Simulation summary

| Crystal | Space group | System | Theory | Result | experiment |
|---|---|---|---|---|---|
| VHfP | P-62m, hexagonal | - | DFT (r2SCAN) | largest atomic magnetic moment 1.21 μB; magnetization 0.34 T; unsigned degree of spin polarisation at EF 43 %; FM stabilisation energy against the most favourable competing order 36 meV per magnetic atom | - |
| Ta3LaO9 | Pnma, orthorhombic | - | hybrid DFT (HSE06) | formation energy per atom -3.1 eV atom⁻¹ | - |
| Re6La4O19 | I23, cubic | - | DFT (r2SCAN) | G 66 GPa; Young's modulus 171 GPa | - |
| N3SO2F | Cc, monoclinic | - | r2SCAN+rVV10 | compression modulus 13 GPa | - |
| GaZn7Ca2 | P-4m2, tetragonal | - | r2SCAN, harmonic | frequency of the lowest-lying optic mode at the Brillouin-zone centre (r²SCAN, imaginary taken as negative) 53 1/cm; largest vibrational wavenumber at the Brillouin-zone centre (r2SCAN, LO shift omitted) 213 1/cm; minimum r2SCAN phonon frequency at cell-doubling zone-boundary points (negative if imaginary) 27 1/cm; phonon ω_min (r2SCAN, negative if imaginary, else 0) 0 1/cm; maximum phonon energy ħω_max (r²SCAN) 226 1/cm; phonon DOS centroid (r2SCAN) 134 1/cm | - |
| LiBC | P63/mmc, hexagonal | - | G₀W₀@r2SCAN | calculated direct QP gap (G₀W₀+SOC) 2.05 eV; lowest direct bandgap relative to the fundamental bandgap (one-shot GW with spin-orbit interaction) 0.35 eV | - |
| Fe6Ga2B | Fm-3m | double counting: fixed, bands: r2scan, kelvin: 600, wavelength: 5000 | r2SCAN+DMFT at 600 K with a fixed double counting | paramagnetic gap from the DMFT optics calculation 0.0 eV; R(5000 nm) from DMFT 85 %; α_DMFT(λ = 5000 nm) 29.9 per μm; DMFT optical spectral weight below 0.5 eV relative to band theory 79 %; solar absorptance αs of a planar surface (DMFT) 42.4 %; daylight transmittance of a 10 nm film of the metal from dynamical mean-field theory 25 % | - |
| quartz-type BAsO4 | P3121 | - | DFT (r2SCAN) | mean atomic volume 10 Å^3/atom | volume 10.25 Å³/atom (diffraction) |